Simulation summary

crystal  symmetry  system  functional  remark  result  expt.
zinc telluride  F-43m, no. 216  -0.8% (001) biaxial strain  r2SCAN meta-GGA  -  computed electronic band gap 1.80 eV  unstrained ZnTe (F-43m): band gap 2.26 eV
antifluorite Mg2Ge  Fm-3m  -  DFT (PBEsol)  -  lattice constant a 6.359 Å; mass density 3.131 g/cm3; mean distance to the closest neighbouring atom 2.754 Å  a = 6.386 Å (CaF2 type), density 3.08 g/cm³ (antifluorite)
ScAl2GaN4  R-3m  -  PET-OMat-S (machine-learned potential)  -  heat of formation -1.08 eV/atom  -
half-Heusler titanium nickel tin  F-43m, no. 216  external pressure of 5 GPa  r2SCAN meta-GGA  -  conduction-band effective mass 0.75 m_0  TiNiSn (half-Heusler, F-43m): electron mass 1.9 m_e (polycrystal, 1.3e+19 carriers per cm³, 298 K, density-of-states, derived from Seebeck coefficient and carrier density, minor Ti6Sn5 and Sn phases, Seebeck and Hall)
ordered Ga0.75Al0.25P  R3m, no. 160  -  DFT-LDA  -  direction-averaged hole mass mh (harmonic mean) 0.233 m_0  -
LaRh3B2  P6/mmm, no. 191  -  DFT (PBE)  -  density of states within about 0.2 eV of the Fermi energy 0.503 states/eV per atom  -
In2AlP3  I-4m2, no. 119  -  PBE+D3(BJ)  -  direction-averaged hole mass mh (harmonic mean) 0.212 m_0  -
HfZr3C4  P4/mmm  -  DFT (PBEsol)  -  phonon-limited in-plane resistivity ρab at room temperature 17.38 μΩ·cm; ρc (phonon-limited, 300 K) 16.51 μΩ·cm; electron-phonon interaction constant lambda 0.178; electronic mean free path at room temperature 21.98 nm  -
zinc-blende ZnSe  F-43m, no. 216  [001] axis strained uniaxially by -1.6%  DFT (PBEsol)  -  vt (polycrystal) 2.305 km s⁻¹; θD from elastic constants 273.1 K  unstrained ZnSe (F-43m): transverse speed of sound 2.46 km/s, Debye temperature 273 K
ordered ZnS0.5Se0.5  P-4m2, no. 115  -1% (001) biaxial strain  DFT (PBEsol)  -  lattice constant a 3.844 Å; length of lattice vector c 5.556 Å; mass density 4.891 g/cm3; mean distance to the closest neighbouring atom 2.350 Å; shortest center-to-vertex distance in the S coordination polyhedron 2.329 Å; d_max from S to its first coordination shell 2.329 Å  -
NbWAl6  Cmmm, no. 65  -  PW91  -  heat of formation -0.28 eV/atom  -
Mo2CSi  Pmm2, no. 25  -  DFT (PBEsol)  -  V/N 12.6 Å³ per atom  -
potassium calcium fluoride  Pm-3m, no. 221  -  RPBE  -  V/N 18.6 Å³ per atom  -
TiMo2  P-3m1, no. 164  -  DFT-LDA  -  single-crystal elastic constant C13 193.7 GPa; single-crystal elastic constant C33 288.3 GPa; single-crystal elastic constant C44 90.37 GPa; Poisson's ratio from the Hill-averaged bulk and shear moduli 0.352; longitudinal acoustic velocity (polycrystalline average) 6.102 km s⁻¹; vt (polycrystal) 2.915 km s⁻¹  -
AgCuAl2  P-6m2, no. 187  -  EAM (force field)  doubtful: it relaxed to a cell whose proportions differ from the given one's by over 8%  V/N 15.6 Å³ per atom  -
AgLi  I4_1/amd, no. 141  -  DFT (PBEsol)  -  V/N 15.5 Å³ per atom  AgLi (Pm-3m): volume 15.90 Å³/atom (diffraction)